First-principles data

| Formula | Symmetry | lab value | Method | Result |
|---|---|---|---|---|
| Ca2Hf3O8 | C2/m | - | r²SCAN | computed direct gap Eg^dir 4.87 eV |
| GaAlO3 | Pna21 | GaAlO3 (alloy, R-3c): band gap 6.45 eV (film, XPS energy-loss onset) | HSE | computed direct gap Eg^dir 5.48 eV; ρ 5.01 g/cm³; formation energy ΔEcp relative to the most competing phases 30 meV/atom |
| Ca5V3O13 | P63/m | - | HSE | computed direct gap Eg^dir 3.44 eV |
| ordered Mg0.5Hg0.5Te | R3m | - | HSEsol | computed direct gap Eg^dir 0.98 eV; computed SOC-corrected band gap 0.69 eV; ρ 5.95 g/cm³; formation energy ΔEcp relative to the most competing phases 9 meV/atom |